First-principles data

## ScMn6Ge6 (#191)
DFT-r2SCAN results
formation energy from the elements: -0.29 eV per atom

## MoRuSi (#62)
DFT-r2SCAN results
bulk modulus: 268 GPa

## Ca2Nb2O7 (Fd-3m), (110) surface
DFT-r2SCAN results
specific surface energy: 1.43 J m-2

## (011)-oriented LiGdAg2Ir2(SO4)6 surface (#9)
DFT-r2SCAN results
remark: perhaps lowered by a distortion
specific surface energy: 0.65 J m-2

## ScTaO4 (I41md)
DFT-r2SCAN results
high-frequency dielectric constant ε_∞ (r2SCAN): 4.78

## CrV5F24 (#2)
r2SCAN+rVV10 results
calculated bandgap energy: 0.47 eV

## BiSnTe3 (#160)
r2SCAN+rVV10 results
density: 7.11 g/cm³
energy above the convex hull of competing phases: 24 meV per atom
energy of cohesion: 2.93 eV per atom
DOS at the Fermi level: 0.53 per eV per atom

## TaMo5HTe6I2 (#144)
DFT-r2SCAN results
formation energy from the elements: -0.33 eV per atom

## spinel zinc aluminum sulfide
DFT-HSE06 results
volume: 18.0 Å³ per atom
experiment: volume = 17.88 Å³/atom (diffraction)

## (210)-oriented Ta4Ir2N surface (#227)
DFT-r2SCAN results
specific surface energy: 2.81 J m-2

## Ag3O(SO4) (Cc)
DFT-r2SCAN results
formation energy from the elements: -0.72 eV per atom

## (110)-oriented Zr3Ru2OsB3 surface (#10)
DFT-r2SCAN results
electron work function: 3.43 eV

## Ga2S3 (I4cm)
DFT-r2SCAN results
stabilisation energy of the self-trapped hole relative to the delocalised hole: 0.30 eV
hole polaron level above the VBM: 0.80 eV

## Y2GaSi (#11)
DFT-r2SCAN results
modulus of elasticity in shear: 62 GPa
Young modulus: 148 GPa

## ordered NiAs0.5P0.5 (#14)
DFT-r2SCAN results
modulus of elasticity in shear: 66 GPa
Young modulus: 171 GPa

## Cs3Mg2F7 (I4/mmm)
r2SCAN+rVV10 results
net magnetic moment μ: 0.00 μ_B/atom

## Ba7Ru8O32 (#1)
DFT-r2SCAN results
modulus of elasticity in shear: 15 GPa
Young modulus: 39 GPa

## Ni4Ga3Si (#146), slab: large
DFT-r2SCAN results
r2SCAN E_ad(CH3): 0.47 eV

## Cs2NiPt3Ge4 (P1)
DFT-r2SCAN results
density: 8.54 g/cm³
energy above the convex hull of competing phases: 91 meV per atom
energy of cohesion: 4.22 eV per atom
DOS at the Fermi level: 0.39 per eV per atom

## HfZr2Pd2 (#129)
DFT-r2SCAN results
net magnetic moment μ: 0.00 μ_B/atom

## K2Sn2S5 (C2/c), (021) surface
DFT-r2SCAN results
specific surface energy: 0.21 J m-2

## TlCdB5O10 (#14)
DFT-r2SCAN results
volume: 9.5 Å³ per atom

## L12 Fe3Pt
DFT-r2SCAN results
net magnetic moment μ: 2.34 μ_B/atom
experiment: saturation moment per atom = 2.15 μB

## Ba5Ta6O18 (#47)
DFT-r2SCAN results
density: 8.51 g/cm³
energy above the convex hull of competing phases: 28 meV per atom
energy of cohesion: 6.95 eV per atom
DOS at the Fermi level: 0.21 per eV per atom